## Fe₅YSi₃ (space group P4/mmm)
r2SCAN, with independent particles results
extinction coefficient k of the film at 193 nm: 1.87
refractive index n of the film at 193 nm: 1.98
absorber thickness for OD = 3 at λ = 193 nm: 57 nm

## Bi₃Te₂ (space group R-3m)
r2SCAN+rVV10 results
crystallographic density Dx: 8.57 g/cm3
formation energy ΔEcp relative to the most competing phases: 70 meV/atom
E_coh per atom: 2.65 eV/atom
Fermi-level density of states: 0.65 per eV per atom
measured: Bi3Te2 (wehrlite): density = 8.41 g/cm³

## NpCdO₄ (space group Cmmm)
HSE06, on the structure from r2SCAN results
optical permittivity ε_opt: 4.58

## Ta₃Ti₅Sr₃LiO₂₁(201) surface (space group Cmc2₁)
r2SCAN results
surface energy σ: 1.14 J/m2

## Zn2SiO5 (space group Imm2)
r2SCAN results
magnetic moment per atom: 0.00 μB per atom

## Cu₄SO₄Te (space group P2₁3)
MS2 results
crystallographic density Dx: 5.88 g/cm3

## Ho₂SCl₂ (space group R-3m)
vdW-DF3-opt2 results
remark: 4f moments left out
magnetic moment per atom: 0.00 μB per atom

## Ba2YBiO6 (space group R-3)
r2SCAN results
remark: without LO-TO splitting
highest phonon wavenumber at q = 0 (without LO–TO splitting): 691 1/cm

## Tl₂Au₃Te₂ (space group I2₁3)
r2SCAN results
line resistivity at 8 nm linewidth and 300 K (square cross-section, r2SCAN): 101.8 μΩ cm

## ScCu₃Se₃ (space group R-3)
HSE06 results
E_form: -0.86 eV/atom

## MgCu2-type Ni₂Sc(210) surface, NM calculation
r2SCAN results
electron work function: 3.83 eV

## GeSiO₄ (space group I-4)
strained cells' stresses (r2SCAN) results
longitudinal modulus used as AMSET input: 59 GPa

## Zr3Ni3Sb4 (space group I-43d)
HSE06 results
phonon thermal conductivity along a at 300 K from the BTE with HSE06 force constants: 4.52 W m-1 K-1
lattice thermal conductivity along the b axis at 300 K from the Boltzmann transport equation with HSE06: 4.52 W m-1 K-1
κL along c at 300 K (HSE06, phonon BTE): 4.52 W m-1 K-1
thermal-conductivity-weighted median phonon mean free path at 300 K from HSE06 BTE calculations: 35.5 nm
isotopically pure mean κL at 300 K (HSE06, BTE): 4.83 W m-1 K-1
Γ_4ph/Γ_total of heat-carrying modes (300 K, BTE, HSE06): 4.3 %
measured: thermal conductivity = 4.3 W/(m K) (polycrystal, 295 K, measured total thermal conductivity)

## ZnSrAsF (space group P4/nmm)
HSE06 results
calculated smallest direct gap: 1.50 eV
crystallographic density Dx: 5.28 g/cm3
formation energy ΔEcp relative to the most competing phases: -4 meV/atom

## Ca₄Se₃ (space group R-3m)
r2SCAN+rVV10 results
atomic volume: 28.6 Å³/atom

## Ti4NbC4 (space group I4/m)
r2SCAN results
bulk modulus B0: 222 GPa

## BiMn2O6 (space group P-31m)
Boltzmann equation in r2SCAN results
wave-like tunneling fraction of the lattice thermal conductivity at 300 K from the Boltzmann transport equation with r2SCAN: 3.00 %
mode-averaged phonon linewidth normalized by frequency at 300 K with the r2SCAN meta-GGA: 1.3 %

## SnCo₂Sc (space group Fm-3m)
r2SCAN results
crystallographic density Dx: 7.78 g/cm3
formation energy ΔEcp relative to the most competing phases: -16 meV/atom
E_coh per atom: 4.55 eV/atom
Fermi-level density of states: 0.26 per eV per atom

## NbKSi₂O₇ (space group P4bm)
r2SCAN results
a-axis lattice thermal conductivity at 300 K (r2SCAN, phonon BTE): 2.25 W m-1 K-1
phonon thermal conductivity along b at 300 K from r²SCAN Boltzmann transport calculations: 2.25 W m-1 K-1
κL,c(300 K) from DFT (r2SCAN) + phonon BTE: 1.57 W m-1 K-1
cutoff MFP giving half of the total lattice thermal conductivity at 300 K by the BTE with the r2SCAN meta-GGA: 3.2 nm
κL (avg., isotopically pure, 300 K, r2SCAN-BTE): 2.06 W m-1 K-1
τ_4ph⁻¹/τ_tot⁻¹ for heat-carrying modes (r2SCAN-BTE, T = 300 K): 23.9 %

## ZnMgS₂ (space group I-42d)
r2SCAN+rVV10 results
minimum directional electron effective mass: 0.25 m0
electron effective mass in the heaviest direction: 0.25 m0
splitting between the lowest and next conduction bands at the conduction band minimum: 0.47 eV
smallest vertical gap to the next band up among states near the conduction band edge: 0.42 eV
energy separation between the CBM and the opposite-spin conduction band edge: 0.00 eV
hole effective mass in the lightest direction: 1.09 m0

## Mg₅BaAs₄ (space group P-3m1)
r2SCAN+rVV10 results
rigidity modulus: 29 GPa
Young's modulus of elasticity: 74 GPa

## Pr2Ga (space group Pnma), (210) surface
r2SCAN+rVV10 results
electron work function: 3.29 eV

## LiSbF₆ (lithium hexafluoroantimonate) (space group R-3)
HSE06 results
calculated smallest direct gap: 7.36 eV
calculated band gap with SOC: 7.34 eV

## LaSBr (lanthanum sulfide bromide) (space group Pbca)
HSE06+D3 results
calculated energy gap: 3.51 eV

## AlGaN₂ (space group P3m1), bands: hse06, direction: fastest, kelvin: 300, field: 300, length: 50, alpha: 0.52
ensemble Monte Carlo (on r2SCAN's valleys corrected by HSE06, with an input set by hand) results
remark: with an input chosen by hand
electron peak velocity v_peak: 2.79 10⁷ cm/s
E-field to attain 90% of max. electron velocity: 210 kV/cm
field E_peak of maximum electron drift velocity: 310 kV/cm
electron drift velocity reduction from E_peak to 2E_peak: 31 %
electron drift velocity under an applied field of 300 kV/cm: 2.79 10⁷ cm/s
electron ⟨E⟩ at 300 kV/cm: 0.414 eV

## Sm3Ga2Sn3 (space group Cmcm)
r2SCAN results
crystallographic density Dx: 7.86 g/cm3
formation energy ΔEcp relative to the most competing phases: 20 meV/atom
Fermi-level density of states: 0.28 per eV per atom

## CoTi6N4 (space group Cmcm)
r2SCAN+rVV10 results
atomic volume: 10.8 Å³/atom

## ZnBeSe2 (space group I-42d)
perturbation theory (r2SCAN) results
electronic dielectric constant supplied to AMSET: 6.0

## Fe₅SiO₈ (space group P2₁/c)
r2SCAN+U results
magnetic moment per atom: 0.00 μB per atom

## ZnMoO4 (space group P2/c)
r2SCANh results
calculated smallest direct gap: 3.43 eV
calculated band gap with SOC: 3.40 eV
crystallographic density Dx: 5.76 g/cm3
formation energy ΔEcp relative to the most competing phases: -23 meV/atom
measured: band gap = 3.22 eV (wolframite); ZnMoO4 (P-1): density = 4.34 g/cm³

## inverse trirutile Cr2WO6 (space group P42/mnm)
r2SCAN+U results
atomic volume: 10.4 Å³/atom
measured: volume = 10.35 Å³/atom (diffraction)

## Cd2ZnTe2Se (space group Cmc21)
r2SCAN+rVV10 results
rigidity modulus: 17 GPa
Young's modulus of elasticity: 45 GPa